Calculated properties

[PBE] CrTiCN in Pmmm, #47: DOS near EF (about ±0.4 eV) = 0.202 states/eV per atom, largest atomic spin magnetic moment = 2.275 Bohr magnetons
[PBE] TaNbTe5 in Pm, at 4 GPa: lattice parameter a = 5.384 angstrom, unit cell dimension b = 5.432 angstrom, unit-cell edge length c = 8.332 angstrom, density = 6.529 g cm⁻³, average nearest-neighbour interatomic distance = 2.672 angstrom, min. Ta–1NN distance = 2.611 angstrom
[PBEsol] TiNb₃Co₄ in P4/mmm, #123: DOS near EF (about ±0.2 eV) = 1.047 states/eV per atom, spin polarisation in the vicinity of the Fermi level = 25.87 %, largest atomic spin magnetic moment = 1.270 Bohr magnetons
[MACE-MPA-0 (machine-learned potential)] CuSO₄ (copper sulphate) in F4̄3m, #216: atomic volume = 20.4 A^3/atom [experimental value: CuSO4 (Pnma): volume 11.36 Å³/atom (diffraction)]